Simulation summary

r2SCAN meta-GGA predicts that the (103) surface of Sc4FeAl3 [P4/mmm] has a surface energy γ of 1.61 J/m^2.
r²SCAN+rVV10 gives SnAlAgSe4 [No. 82] an incompressibility of 35 GPa.
r2SCAN meta-GGA predicts that BaAl2Ge2 [P-3m1] has a formation energy per atom of -0.48 eV per atom.
HSE06 hybrid DFT gives Al2InSb3 [No. 9] a theoretical bandgap of 1.62 eV.
DD-r²SCANH predicts that C4H4N8 [No. 14] has an energy by which the lowest direct gap exceeds the band gap with the DD-r2SCANH functional of 0.00 eV.
r2SCAN meta-GGA predicts that Ni7Ge4 [No. 44] has an incompressibility of 179 GPa.
r2SCAN meta-GGA gives Ni9Na5O16 [No. 10] a formation energy per atom of -1.28 eV per atom.
r2SCAN meta-GGA predicts that MgKP [No. 129] has an incompressibility of 33 GPa.
r2SCAN meta-GGA gives brownmillerite In2Sr2O5(110) [No. 46] a surface energy γ of 1.26 J/m^2.
r²SCAN+rVV10 predicts that MnMgTe2 [No. 115] has a maximum local moment m_max of 4.36 μ_B, a saturation magnetisation μ_0M_s of 0.00 T and a lowest energy among non-FM spin configurations, referenced to FM of -59 meV per magnetic atom.
r2SCAN meta-GGA predicts that the (110) surface of HgAl2S4 [Fd-3m] has a surface energy γ of 0.55 J/m^2.
r2SCAN meta-GGA predicts that RhV2C(10-11) [No. 194] has a surface energy γ of 2.56 J/m^2.
r2SCAN meta-GGA gives La2Sr2O5 [No. 64] a shear modulus μ of 47 GPa and an elastic modulus of 124 GPa.
diffusion Monte Carlo on cohesion (with LDA's fixed nodes, against r²SCAN+rVV10) gives Li2KSb [No. 225] a cohesive energy correction ΔE_coh from diffusion quantum Monte Carlo of -0.06 eV per atom.
r2SCAN meta-GGA predicts that cubic AlLiK2F6(111) has an E_vac − E_VBM of 6.93 eV.
r²SCAN+D4 predicts that C3N3Cl3 [No. 15] has an E_latt of 76.6 kJ/mol.
r2SCAN meta-GGA predicts that HoCrO3 [Pnma] has a formation energy per atom of -3.25 eV per atom.
r²SCAN+U predicts that pyroxene-type FeGeO3 has an atomic volume of 11.5 Å³ per atom. In experiments on it, the volume is 11.36 Å³/atom (diffraction).
r2SCAN meta-GGA predicts that YMn4P2 [P42/mnm] has an atomic volume of 14.6 Å³ per atom.
r2SCAN meta-GGA predicts that Os2TaMg(110) [No. 225] has a surface energy γ of 2.63 J/m^2.
r2SCAN meta-GGA predicts that Ti2TcHg [P4/mmm] has a formation energy per atom of -0.37 eV per atom.
r²SCAN+rVV10 predicts that NiLiSbO4 [No. 91] has a density of 5.42 g/cm3, an energy relative to the most stable decomposition products of 4 meV per atom and a crystal binding energy relative to isolated atoms of 4.64 eV per atom.
r2SCAN meta-GGA gives Al2Sr3O6 [No. 14] a density of 4.41 g/cm3, an energy relative to the most stable decomposition products of 63 meV per atom and a crystal binding energy relative to isolated atoms of 5.84 eV per atom.
PBEsol+DMFT at 600 K with a fixed double counting predicts that hexagonal Co2Ge [No. 194] has a relative DMFT spectral weight of the magnetic ions at the poorer gap edge (taken as 0 for no gap or a gap set by a wide band) of 0.00 %.
HSE06 hybrid DFT gives ZrCaGeO5 [No. 2] a theoretical lowest direct bandgap of 5.64 eV.
HSE06 hybrid DFT predicts that CrP2O6 [No. 15] has a maximum local moment m_max of 3.18 μ_B, a saturation magnetisation μ_0M_s of 0.00 T and a lowest energy among non-FM spin configurations, referenced to FM of -14 meV per magnetic atom.
r²SCAN+U, by a search for non-collinear orders gives CaVO2 [R-3m] a net moment μ_net with unconstrained spin directions of 0.00 μB per formula unit.
r²SCAN+rVV10 predicts that AlNaS2(102) [No. 122] has a surface energy γ of 0.75 J/m^2.
r2SCAN meta-GGA gives AgCu8 [No. 139] a magnetic moment per atom of 0.00 μB per atom.
r2SCAN meta-GGA predicts that Zr3Ge2 [No. 127] has a shear modulus μ of 85 GPa and an elastic modulus of 210 GPa.
r2SCAN meta-GGA predicts that CoMn2B2 [No. 127] has an incompressibility of 222 GPa.
r²SCAN+U gives VMnBiO5 [No. 14] an atomic volume of 14.6 Å³ per atom.